| formula | symmetry | case | expt. | functional | calculated band gap [eV] |
|---|---|---|---|---|---|
| ZrNb₃C₂N₂ | P4/mmm | fixed TiNb₃C₂N₂ cell | - | PBEsol | 0.00 |
| Ca₂PtAu | Fm3̄m | - | - | r2SCAN | 0.00 |
| BaSr₃Ni₄Si₄ | I4mm | +2.25% equibiaxial strain in (100) | - | LDA | 0.00 |
| PdAuSn4 | P4/mmm | - | - | SCAN | 0.00 |
| ZrHfPt | P4/nmm | on the lattice of ZrTiPt | - | HSE06 | 0.00 |
| 3R-MoTe2 | R3m | - | MoTe2 (2H (alpha), P63/mmc): band gap 0.96 eV (77 K, scanning tunneling spectroscopy) | HSE06 | 1.25 |
| alpha-TeO2 | P41212 | +2.4% uniaxial strain along [100], other dimensions held | unstrained TeO2 (α, P41212): optical gap 3.75 eV | AM05 | 2.85 |
| ZrTiAg | P4/mmm | - | - | HSE06 | 0.00 |